DFT results

rocksalt barium oxide in #225, +2.4% [001] uniaxial strain / HSE / calculated minimum direct band gap 3.252 eV / ΔE vs. the undeformed cell 3.335 meV per atom / uniaxial stress σ (positive in tension) 2.020 GPa; vs expt.: unstrained BaO (NaCl type, Fm-3m): smallest direct gap 3.98 eV (single crystal, 2 K, direct gap at X point)
Rb2BaCd2O4 in C2/m / LDA / calculated minimum direct band gap 1.449 eV
PbFI in #129 / r2SCAN+SOC / calculated minimum direct band gap 2.046 eV
Ga₄PAs₂Sb in #121, constrained to the Al₄PAs₂Sb lattice / HISS+SOC / calculated minimum direct band gap 1.421 eV
SiO₂ (silica) in #5 / PBEsol+D3(BJ) / calculated minimum direct band gap 5.729 eV; vs expt.: SiO2 (P42/mnm): optical gap 8.75 eV (single crystal, 290 K, optical absorption threshold)
Mg₂CdN₂ (magnesium cadmium nitride) in #12 / HSE / calculated minimum direct band gap 1.442 eV
In₃GaP₃As in #38 / r²SCAN / calculated minimum direct band gap 0.835 eV
Al₄P₂AsSb in #38, -0.75% (001) biaxial strain / r2SCAN+D3(BJ) / calculated minimum direct band gap 0.956 eV
YScInN₃ (yttrium scandium indium nitride) in #156, -3% (0001) biaxial strain / DD-RSH-CAM / calculated minimum direct band gap 2.953 eV
CdZnSeTe in #24, under 2 GPa pressure / r²SCAN / calculated minimum direct band gap 1.253 eV
Cd6ZrO8 in Fm-3m / RS-DDH / calculated minimum direct band gap 1.888 eV
MgZn4Se3Te2 in R3m, +2% biaxial strain in the (0001) plane / r2SCAN+rVV10 / calculated minimum direct band gap 1.151 eV